Computed values

Calculations on orthorhombic Ti<sub>3</sub>Nb<sub>2</sub>B<sub>6</sub> (#65) with GGA-PBEsol yield a K<sub>0</sub> of 253 GPa.
With r2SCAN+rVV10, we obtain for Bi7CrSb24S48 (P1) a formation enthalpy of -0.34 eV/atom.
With r²SCAN, we obtain for orthorhombic Ce<sub>2</sub>CuGe (#31) a max. atomic moment of 1.12 Bohr magnetons, a μ_0M_s of 0.35 T, a spin polarization ratio at the Fermi energy (absolute value) of 78 % and an energy of the lowest non-ferromagnetic order relative to the ferromagnetic state of 18 meV per magnetic atom.
Calculations on rhombohedral BiNi<sub>2</sub>ScO<sub>6</sub> (#146) with r²SCAN yield a shear modulus μ of 76 GPa and an E of 199 GPa.
Calculations on the (10-1) face of monoclinic YHf<sub>2</sub>N<sub>3</sub> (#12) with r²SCAN yield a surface energy γ of 1.51 J/m^2.
With r2SCAN+rVV10, we obtain for monoclinic FeTaTe<sub>3</sub> (#11) a max. atomic moment of 2.78 Bohr magnetons, a μ_0M_s of 0.00 T and an energy of the lowest non-ferromagnetic order relative to the ferromagnetic state of -91 meV per magnetic atom.
With r²SCAN, we obtain for triclinic MnTi<sub>7</sub>O<sub>8</sub>(SO<sub>4</sub>)<sub>8</sub> (#1) a K<sub>0</sub> of 58 GPa.
With r2SCANh, we obtain for triclinic Mg<sub>8</sub>Cd<sub>8</sub>O<sub>15</sub>S (#1) a formation enthalpy of -1.96 eV/atom.
Calculations on Ti16Si31As (C2) with r²SCAN yield a formation enthalpy of -0.53 eV/atom.
With r²SCAN, we obtain for monoclinic MnCu<sub>5</sub> (#12) a cell volume per atom of 12.0 A^3/atom.
With r2SCAN with the RPA's correction, we obtain for Vac<sub>Co</sub>[0] in orthorhombic CoAl<sub>4</sub> (#65) a cobalt vacancy energy E<sub>vac</sub> with the random-phase approximation (RPA) correction of 1.97 eV.
With r2SCAN+rVV10, we obtain for the (10-12) surface of SrBi2O6 (P-31m) a surface energy γ of 1.19 J/m^2.
With HSE, we obtain for triclinic La<sub>4</sub>Bi<sub>2</sub>O<sub>9</sub> (#1) a cell volume per atom of 19.9 A^3/atom.
With RPBE, we obtain for a (1 0 1)-oriented surface of orthorhombic PrPd2Al (Pnma) a DFT-RPBE adsorption energy E<sub>ad</sub> of molecularly adsorbed H<sub>2</sub>S of -0.43 eV.
Calculations on BeGeAsP (Cc) with HSE06 with spin-orbit coupling where it matters, averaged at 300 K, over all directions yield a direction-averaged hole mass from HSE06 of 0.34 m₀.
Calculations on tetragonal Ti<sub>2</sub>NiAl<sub>3</sub> (#123) with r²SCAN yield a shear modulus μ of 86 GPa and an E of 213 GPa.
With r²SCAN, we obtain for tetragonal Pd<sub>5</sub>ZnS (#123) a formation enthalpy of -0.36 eV/atom.
With r²SCAN, we obtain for the (22-1) surface of ZrMo2O8 (C2/c) (remark: perhaps lowered by a distortion) a surface energy γ of 0.64 J/m^2.
Calculations on orthorhombic Sc<sub>2</sub>Co<sub>3</sub>Ge<sub>5</sub> (#36) with GGA-PBEsol yield a density of 7.22 g/cm^3, a formation energy ΔE<sub>cp</sub> relative to the most competing phases of 13 meV per atom and a N(E<sub>F</sub>) of 0.47 per eV per atom.
Calculations on RbPrB12 (Fm-3m) with r²SCAN yield a cell volume per atom of 10.6 A^3/atom.
With the study of doping limits (r2SCAN, against HSE06's band edges), we obtain for double perovskite Sr<sub>2</sub>NdTaO<sub>6</sub> an E<sub>CBM</sub> − E<sub>pin</sub> for n-type doping of 0.88 eV and a VBM-referenced Fermi energy at the hole-doping limit of 1.75 eV.
Calculations on the (001) face of monoclinic Pd<sub>8</sub>Ga<sub>2</sub>Te (#12) with r²SCAN yield a surface energy γ of 1.19 J/m^2.
With r²SCAN, we obtain for half-Heusler MnPtSn a cell volume per atom of 19.9 A^3/atom. In experiments on it, the volume is 20.47 Å³/atom (diffraction).
With r²SCAN, we obtain for the (401) face of monoclinic Fe<sub>13</sub>Ge<sub>2</sub> (#12) a surface energy γ of 2.26 J/m^2.
With r2SCAN+rVV10, we obtain for orthorhombic Sc<sub>2</sub>ZrN<sub>3</sub> (#71) (remark: 100% if the elements aren't told apart) a fractional area of the dominant set of symmetry-equivalent faces on the Wulff polyhedron of 67 %.
Calculations on tetragonal TcGaSi (#129) with HSE yield a computed smallest valence-to-conduction band separation at the same k-point of 1.39 eV and a computed band gap with SOC of 1.09 eV.
Calculations on monoclinic AgS<sub>2</sub> (#14) with r2SCAN+rVV10 yield a net magnetic moment μ of 0.00 μB per atom.
With r²SCAN, we obtain for hcp Eu (P63/mmc) a net magnetic moment μ of 0.00 μB per atom.
Calculations on cubic ordered Mg<sub>0.75</sub>Cd<sub>0.25</sub>S (#215) with r²SCAN yield a density of 2.79 g/cm^3, a formation energy ΔE<sub>cp</sub> relative to the most competing phases of 24 meV per atom and a cohesive energy E<sub>c</sub> of 3.69 eV/atom.
With r²SCAN, we obtain for Vac<sub>Mg</sub>[0] in rhombohedral Li<sub>3</sub>Mg<sub>5</sub>PbBi<sub>3</sub> (#160) a vacancy-induced change in total magnetic moment of 0.00 Bohr magnetons.
Calculations on tetragonal ZrCuSn<sub>2</sub> (#129) with r²SCAN yield a computed electronic band gap of 0.00 eV.
With a hydrogen-like model (on r2SCAN's band mass), we obtain for In on Be's site in Be2Sn2AsP3 (C2) (remark: a hydrogen-like estimate) a depth of the defect donor level from the conduction band edge (HSE06 hybrid functional) of 0.03 eV and a deepest defect level from the nearest band edge (HSE06) of 0.03 eV.